Simulation summary

tetragonal hafnium oxide, 2 GPa; GGA-PBE; V/N: 11.2 Å³ per atom; vs measured: HfO2 (P21/c) at ambient pressure: volume = 11.53 Å³/atom (diffraction)
tantalum niobium nitride (Ta5NbN6) [Cm, no. 8], 5 GPa; SCAN; density of states N(E) averaged over approximately EF ± 0.4 eV: 0.102 states/eV per atom
La2WS6 [R-3], at 1.5 GPa; GGA-PBE (remark: doubtful); density of states N(E) averaged over approximately EF ± 0.2 eV: 0.168 states/eV per atom
Ge3Sn [P3m1]; r2SCAN meta-GGA; mass per unit volume: 5.412 g/cm3; nearest-neighbor distance averaged over all atoms: 2.515 Å; cell length a: 4.162 Å; cell length c: 6.885 Å; ⟨d⟩ from the Sn site to its 4 NNs: 2.610 Å
intermetallic AlAg [C2/m, no. 12]; PET-MAD-S 1.6 (machine-learned potential); V/N: 16.4 Å³ per atom; vs measured: AlAg (R-3m): volume = 17.18 Å³/atom (diffraction)
Ge2N2O [Cmc21, no. 36], (010) in-plane biaxial strain of -2%; GGA-PBE; cell length a: 9.270 Å; cell length b: 5.896 Å; cell length c: 5.089 Å; mass per unit volume: 4.519 g/cm3; nearest-neighbor distance averaged over all atoms: 1.808 Å; shortest O–X distance (X in the first shell): 1.788 Å; vs measured: Ge2N2O (Cmc21): a = 9.312, b = 5.755, c = 5.105 Å (diffraction, on the paper's own axes)
Cd3Zn3STe5 [Cm, no. 8], (001) in-plane biaxial strain of -1%; GGA-PBEsol; V/N: 28.9 Å³ per atom
indium aluminum phosphide (In3AlP4) [P-43m, no. 215]; r2SCAN+D3(BJ)-ATM; lowest zone-center optical phonon frequency (negative if imaginary): 69.11 cm⁻¹
lithium tantalum niobium oxide (Li2TaNbO6) [R3, no. 146]; PBE+U; calculated VBM–CBM gap: 3.46 eV
aluminum tantalate [Pc, no. 7]; MACE-MPA-0 (machine-learned potential) (remark: doubtful: it relaxed to a cell whose proportions differ from the given one's by over 8%); ΔHf: -3.07 eV atom⁻¹
Mg2CdZnO4 [C2/m]; GGA-PBE; calculated VBM–CBM gap: 1.95 eV
titanium bismuth scandium oxide (TiBiSc2O6) [R3, no. 146]; CHGNet 0.3.0 (machine-learned potential) (remark: without LO-TO splitting); highest Γ-point phonon frequency: 504 cm⁻¹